Simulation summary

compound  symmetry  system  functional  atomic volume [Å3/atom]  lab value
YScIn₂N₄  R3̄m, rhombohedral  -  r²SCAN  12.8  -
MnPtGa  P6₃/mmc, hexagonal  -  optB86b-vdW  14.5  volume = 15.08 Å³/atom (diffraction)
In₂Ga₃AlSb₆  P3m1, trigonal  -  r2SCAN+rVV10  30.6  -
InS  C2/m  -  PBE+D3(BJ)  22.9  InS (Pnnm): volume = 23.29 Å³/atom (diffraction)
MgAg₂  Fd3̄m, cubic  -  PET-MAD-S 1.6 (machine-learned potential)  19.4  -
wolframite-type ScNbO₄  -  -1% biaxial strain in the (001) plane  rSCAN  11.7  -
Li₅AgO₂S  P4/mmm, tetragonal  +1.5% uniaxial strain along [100]  optB88-vdW  13.7  -
ZnV2O6  C2  +2.25% biaxial strain in the (001) plane  MACE-MPA-0 (machine-learned potential)  15.2  -
Ba₂CrSi₂O₈  P4bm, tetragonal  -  PBE  15.0  -
marcasite-type RuSb₂  Pnnm, orthorhombic  -1% biaxial strain in the (001) plane  TPSS  21.1  unstrained RuSb2 (Pnnm): volume = 21.05 Å³/atom (diffraction)
SnSi₅  P3m1, trigonal  -2.4% biaxial strain in the (0001) plane  PBEsol  21.4  -
ZrNbCN  P4/mmm  +2.4% biaxial strain in the (001) plane  PET-OMat-S (machine-learned potential)  12.3  -
Ti₂C  R3̄m, rhombohedral  -1% biaxial strain in the (10-10) plane  MACE-MPA-0 (machine-learned potential)  13.0  -
MgCdZnO3  Cm  +3% biaxial strain in the (001) plane  SevenNet-l3i5 (machine-learned potential)  14.1  -
KLaMg₂O₄  P4/mmm, tetragonal  -3% biaxial strain in the (001) plane  PET-OMat-S (machine-learned potential)  14.3  -
stannite Cu₂ZnGeTe₄  -  -0.5% biaxial strain in the (001) plane  PBEsol  26.4  -